Calculated properties

| Compound | Symmetry | Case | Functional | Remark | Result | expt. |
|---|---|---|---|---|---|---|
| SnNi | Cmcm, no. 63 | - | DFT (PBEsol) | - | volume 15.9 Å³ per atom | SnNi (P63/mmc): volume 18.18 Å³/atom (diffraction) |
| chalcopyrite BeSiP$_2$ | - | - | r2SCAN meta-GGA | - | volume 16.7 Å³ per atom | - |
| Pd$_3$RhSc$_4$ | P4/mmm, no. 123 | - | HSE03 | doubtful | density of states within about 0.2 eV of the Fermi level 0.462 states/eV per atom | - |
| PtNiMo$_2$Ti$_8$ | I4/mmm, no. 139 | - | MACE-MPA-0 (machine-learned potential) | doubtful: the cell is unstable against strain in DFT | shear modulus (Hill average) 31.11 GPa; Young's modulus (Hill average) 87.17 GPa; Poisson's ratio (Hill average) 0.401; longitudinal speed of sound in a polycrystal 5.098 km/s; transverse speed of sound in a polycrystal 2.074 km/s; elastic Debye temperature 278.3 K | - |
| Al3PAs2 | I-4m2 | - | PET-OMat-S (machine-learned potential) | - | formation energy -0.52 eV per atom | - |
| Ca3Sr3As4P2 | P-62m | - | HISS | - | volume 27.7 Å³ per atom | - |
| InLiAg$_2$Br$_2$Cl$_4$ | P1, no. 1 | - | PBEsol+D3(BJ) | doubtful: it includes the strain energy of another functional's geometry | formation energy -1.00 eV per atom | - |
| In$_2$TaTi$_3$ | P4/mmm, no. 123 | under an applied pressure of 10 GPa | LAK | - | volume 18.0 Å³ per atom | - |
| Sc$_2$O$_2$S | P$\bar{3}$m1, no. 164 | uniaxial strain ∥ [0001]: -3% | N12 | - | energy relative to the unstrained cell 7.642 meV/atom; uniaxial stress, positive in tension -5.947 GPa | - |
| Pt | P6$_3$/mmc, no. 194 | - | r²SCAN+rVV10 | - | density of states within about 0.2 eV of the Fermi level 1.617 states/eV per atom; mean Fermi velocity 3.645 10⁵ m/s | - |
| NiGa2S4 | C2/m | -1.5% uniaxial strain along [010] | r²SCAN+rVV10 | - | net magnetic moment 0.00 μB per atom | - |
| LaScPt2Zn | I-4m2 | - | PET-OMAD-S (machine-learned potential) | - | lowest optical phonon at the zone centre (negative if imaginary) 65.29 cm⁻¹ | - |
| α-V$_2$Zn$_2$O$_7$ | - | +2% (001) biaxial strain | r2SCAN meta-GGA | - | lowest optical phonon at the zone centre (negative if imaginary) 76.72 cm⁻¹; mean electronic relative permittivity 4.069; long-wavelength refractive index (mean over directions) 2.017 | - |
| Nb$_2$Ta$_2$C$_3$ | R3m, no. 160 | - | PET-MAD-S 1.6 (machine-learned potential) | - | formation energy -0.69 eV per atom | - |
| TlLaO$_3$ | P6$_3$/mmc, no. 194 | using the LaInO$_3$ cell parameters | DFT (PBEsol) | without LO-TO splitting | highest zone-center phonon frequency 597 cm⁻¹ | - |
| ilmenite-type NbNaO$_3$ | - | - | SevenNet-0+D3(BJ) (machine-learned potential) | - | formation energy -2.48 eV per atom | NbNaO3 (orthorhombic, Pbcm): formation enthalpy -1287 kJ/mol (298 K) |
| AgIrSc$_2$ | P4/mmm, no. 123 | - | DFT (PBEsol) | - | elastic constant C13 103.7 GPa; elastic constant C33 192.1 GPa; elastic constant C44 62.72 GPa; Poisson's ratio (Hill average) 0.334; longitudinal speed of sound in a polycrystal 4.668 km/s; transverse speed of sound in a polycrystal 2.328 km/s | - |
| LiNa$_2$I$_3$Br$_6$ | C2/m, no. 12 | - | DFT (PBEsol) | - | hole mass (harmonic mean over directions) 1.278 m_e; highest zone-centre vibration of the computed cell 235.5 cm⁻¹; energy of mixing from NaIBr2 and LiIBr2 in the R-3m structure -0.349 meV/atom | - |
| Hf2RuRh | Fm-3m | on the lattice of Ti2RuRh | r2SCAN meta-GGA | - | density of states within about 0.2 eV of the Fermi level 0.606 states/eV per atom; mean Fermi velocity 5.265 10⁵ m/s | - |
| Zn$_2$Mg$_2$Ba | Cmmm, no. 65 | - | HSE12s | - | lowest optical phonon at the zone centre (negative if imaginary) 54.04 cm⁻¹ | - |
| Zn$_2$AuBa | R3m, no. 160 | - | DFT (PBEsol) | - | elastic Debye temperature 168.9 K | - |
| K2HfH6 | P-62m | +1.5% biaxial strain in the (0001) plane | N12-SX | - | calculated band gap 5.01 eV | - |
| Nb$_2$Mg$_2$O$_7$ | C2/m, no. 12 | - | CAM-B3LYP | - | calculated smallest direct gap 8.354 eV | - |
| AlAu$_2$Cd | P4/mmm, no. 123 | - | DFT (PBEsol) | without LO-TO splitting | highest zone-center phonon frequency 172 cm⁻¹ | - |